Simulation summary

r²SCAN+rVV10 run on Ta6Ca4O19 (space group No. 197) finished: heat of formation = -3.23 eV atom⁻¹
r²SCAN+rVV10 run on dehydroxylated pyrophyllite (Al2Si4O11) (space group No. 2) finished: heat of formation = -3.10 eV atom⁻¹
r2SCAN run on ScYO3 (space group No. 73) finished: heat of formation = -3.83 eV atom⁻¹
r²SCAN+U run on Ca3Mn2WO9 (space group P21/c) finished: heat of formation = -2.71 eV atom⁻¹
r²SCAN+U run on YCrB2O6 (space group No. 148) finished: heat of formation = -2.99 eV atom⁻¹
r2SCAN run on AsS2 (space group No. 5) finished: heat of formation = -0.12 eV atom⁻¹
r2SCAN run on Nb5N4 (space group I4/m) finished: heat of formation = -1.13 eV atom⁻¹
r2SCAN run on Ga6Ba5O14 (space group No. 14) finished: heat of formation = -2.51 eV atom⁻¹
vdW-DF-cx run on Bi4Te3S3 (space group No. 160) finished: heat of formation = -0.32 eV atom⁻¹
r²SCAN+rVV10 run on Cs2Te3 (space group No. 36) finished: heat of formation = -0.92 eV atom⁻¹
r2SCAN run on Ni5B3 (space group I4/mcm) finished: heat of formation = -0.25 eV atom⁻¹
r2SCAN run on B2 ZrCo (space group Pm-3m) finished: heat of formation = -0.32 eV atom⁻¹ [expt.: formation enthalpy = -71.6 kJ/mol (298 K, direct synthesis calorimetry)]